Computed values

| formula | symmetry | functional | remark | theoretical bandgap energy [eV] | expt. |
|---|---|---|---|---|---|
| ClMg$_{2}$O$_{4}$P | Pna2$_{1}$, orthorhombic | DFT-r2SCAN | - | 6.03 | - |
| ScNbO4 | Pnc2 | DFT-HSE06 | - | 4.92 | ScNbO4 (monoclinic wolframite-type, P2/c): band gap = 4.8 eV (powder, UV-vis diffuse reflectance) |
| Ca$_{5}$P$_{6}$Sn$_{2}$ | Pbam, orthorhombic | DFT-HSE06 | - | 1.19 | - |
| Ac$_{2}$N$_{2}$Te | C2/c, monoclinic | DFT-HSE06 | - | 1.33 | - |
| Ba$_{4}$Mg$_{2}$Sr$_{3}$ | C2/m, monoclinic | DFT-r2SCAN | - | 0.00 | - |
| CrTa2O5N | Cmmm | r2SCAN+U | - | 1.88 | - |
| CuHo2B8O16 | Pbam, #55 | DFT-HSE06 | 4f levels left out | 4.58 | - |
| orthorhombic FeO$_{3}$Pr | - | DFT-HSE06 | 4f levels left out | 3.65 | band gap = 1.99 eV (powder, diffuse reflectance) |
| defect chalcopyrite Ga$_{2}$Te$_{4}$Zn | - | DFT-HSE06 | - | 1.80 | band gap = 1.35 eV (defect chalcopyrite, 298 K, structure assignment uncertain) |
| AgCaSb | P$\bar{6}$2m, hexagonal | DFT-r2SCAN | - | 0.00 | - |
| AgCs$_{2}$O$_{7}$P$_{2}$ | Cc, monoclinic | DFT-r2SCAN | - | 0.79 | - |
| C$_{6}$H$_{20}$FeN$_{14}$O$_{8}$ | P$\bar{1}$, triclinic | DFT-HSE06 | - | 3.07 | - |
| C$_{10}$H$_{14}$Cl$_{3}$NO$_{5}$ | P2$_{1}$, monoclinic | DFT-HSE06 | - | 4.89 | - |
| Ge$_{2}$La$_{3}$Zn$_{3}$ | Cmcm, orthorhombic | DFT-r2SCAN | - | 0.00 | - |
| As$_{2}$CeGdO$_{2}$Zn$_{2}$ | P4mm, tetragonal | DFT-HSE06 | - | 1.50 | - |
| ordered In$_{0.25}$Ga$_{1.75}$O$_{3}$ | P$\bar{1}$, triclinic | DFT-HSE06 | - | 3.94 | - |
| Mn4GeS8 | R-3m | DFT-HSE06 | - | 0.00 | - |
| AsBiSr$_{3}$ | Pmmn, orthorhombic | DFT-HSE06 | - | 1.19 | - |
| Pd4Te3Se2 | C2/m | DFT-HSE06 | - | 0.00 | - |
| Ca2SiO3Cl2 | I4/m | DFT-HSE06 | - | 6.69 | - |
| C$_{15}$H$_{17}$CuN$_{5}$O | P2$_{1}$, monoclinic | DFT-HSE06 | - | 2.83 | - |
| FeP$_{4}$Si$_{4}$ | P1, triclinic | DFT-HSE06 | - | 1.87 | band gap = 1.18 eV (powder, diffuse reflectance) |
| C8H21Cl2NOPdS2 | P-1 | DFT-HSE06 | - | 3.97 | - |
| Cl$_{6}$F$_{2}$Sr | P$\bar{1}$, triclinic | DFT-HSE06 | - | 3.03 | - |